[BLYP] Hf2Ge (I4/mcm), (001) in-plane biaxial strain of +1.2%: total energy per atom referenced to zero strain = 4.657 meV per atom, mean in-plane stress (negative in compression) = 2.989 GPa
[r2SCAN] face-centered cubic aluminum, +2% strain along the [001] axis, no transverse cell relaxation: (ρλ)_ab = 5.458 10⁻¹⁶ Ω m², ρ_0 × λ (∥ c) = 5.170 10⁻¹⁶ Ω m², total energy per atom referenced to zero strain = 3.091 meV per atom, uniaxial stress σ (positive in tension) = 2.698 GPa
[PBE] AuTa (P4/mmm): electronic DOS in a window of about ±0.2 eV centered on the Fermi energy = 0.685 states/eV per atom, Fermi velocity averaged over the Fermi surface = 6.154 10⁵ m/s
[PBEsol] tantalum mononitride (TaN) (P-62m), under +1.5% shear between [11-20] and [1-100]: electron-phonon mass enhancement parameter λ = 0.114, average distance an electron travels between collisions at 300 K = 33.34 nm
[PBEsol] antiperovskite Sr3NSb: calculated electronic band gap = 0.2 eV [lab value: band gap 1.15 eV (powder, diffuse reflectance)]
[r2SCAN] LaRuSi3 (I4mm): ρ_0 × λ (∥ c) = 12.48 10⁻¹⁶ Ω m²
[r2SCAN] SiGe (P-6m2), +1.2% biaxial strain in the (0001) plane: unit cell dimension a = 3.952 Å, lattice parameter c = 6.434 Å, ρ_calc = 3.843 g cm⁻³, ⟨d_NN⟩ = 2.392 Å, shortest Ge–neighbor distance in the first coordination shell = 2.417 Å, longest center-to-vertex distance in the Ge coordination polyhedron = 2.472 Å
[PBE] Ga2BP3 (P3m1): orientationally averaged effective hole mass (harmonic average) = 0.232 m_0, VRH shear modulus G = 58.78 GPa, Hill Young's modulus E_H = 145.7 GPa, stiffness matrix element C11 = 164.2 GPa, stiffness matrix element C12 = 52.73 GPa
[MACE-MPA-0+D3(BJ) (machine-learned potential)] Al3BN2P2 (P-4m2) (remark: without LO-TO splitting): highest-frequency Γ mode without LO–TO splitting = 640 cm^-1
[SevenNet-0 (machine-learned potential)] HfZrCO (P4/mmm): VRH shear modulus G = 106.6 GPa, Hill Young's modulus E_H = 282.3 GPa, stiffness matrix element C11 = 404.4 GPa, stiffness matrix element C12 = 235.0 GPa, stiffness matrix element C13 = 147.7 GPa, stiffness matrix element C33 = 543.7 GPa
[LDA] GaAl2N3 (I4/mmm), (100) in-plane biaxial strain of -2.25%: volume = 8 Å³/atom
[Tersoff (force field)] cubic gallium(III) arsenide, under uniaxial strain of +1.5% in the [001] direction: total energy per atom referenced to zero strain = 1.546 meV per atom, uniaxial stress σ (positive in tension) = 1.476 GPa
[optB88-vdW] BaBi3 (Pm-3m): volume = 36 Å³/atom
[PW91] InGaN2 (P-4m2), under uniaxial strain of -2.4% in the [001] direction: volume = 14 Å³/atom
[PBEsol] Ti2RuAl (P4/mmm): stiffness matrix element C13 = 141.8 GPa, stiffness matrix element C33 = 180.2 GPa, stiffness matrix element C44 = 76.00 GPa, polycrystalline Poisson's ratio ν (Hill average) = 0.349, polycrystalline longitudinal sound velocity = 6.102 km s⁻¹, polycrystalline shear wave velocity = 2.935 km s⁻¹
[r2SCAN+rVV10] TaAl (Pm-3m) (remark: doubtful): Fermi velocity averaged over the Fermi surface = 4.792 10⁵ m/s
[PBEsol] half-Heusler ScNiSb (F-43m) (remark: without LO-TO splitting): highest-frequency Γ mode without LO–TO splitting = 247 cm^-1
[MACE-MPA-0 (machine-learned potential)] RuRh3 (Pm-3m): mixing energy relative to Rh and Ru in the Fm-3m structure = 13.81 meV per atom
[PET-OMAD-S (machine-learned potential)] scheelite-type barium molybdate (I41/a), at a pressure of 12 GPa: volume = 14 Å³/atom [lab value: BaMoO4 (I41/a) at ambient pressure: volume 16.67 Å³/atom (298 K, diffraction)]
[PBEsol] ScAlAs2 (P3m1): ρ_calc = 3.624 g cm⁻³, ⟨d_NN⟩ = 2.500 Å, unit cell dimension a = 4.132 Å, lattice parameter c = 6.872 Å, ⟨d⟩ from the As site to its 4 NNs = 2.547 Å
[HSE06@PBE] bismuth oxyselenide (Bi2O2Se) (I4/mmm), (001) in-plane biaxial strain of +2.25%: calculated electronic band gap = 0.9 eV
[PBEsol] B2 RuAl (Pm-3m), +1.6% biaxial strain in the (001) plane: (ρλ)_ab = 5.695 10⁻¹⁶ Ω m², ρ_0 × λ (∥ c) = 5.376 10⁻¹⁶ Ω m², mean in-plane stress (negative in compression) = 5.087 GPa
[LDA] B2 HfOs: electronic DOS in a window of about ±0.2 eV centered on the Fermi energy = 0.189 states/eV per atom
[PBE] AuCuIn (F-43m): calculated electronic band gap = 0.0 eV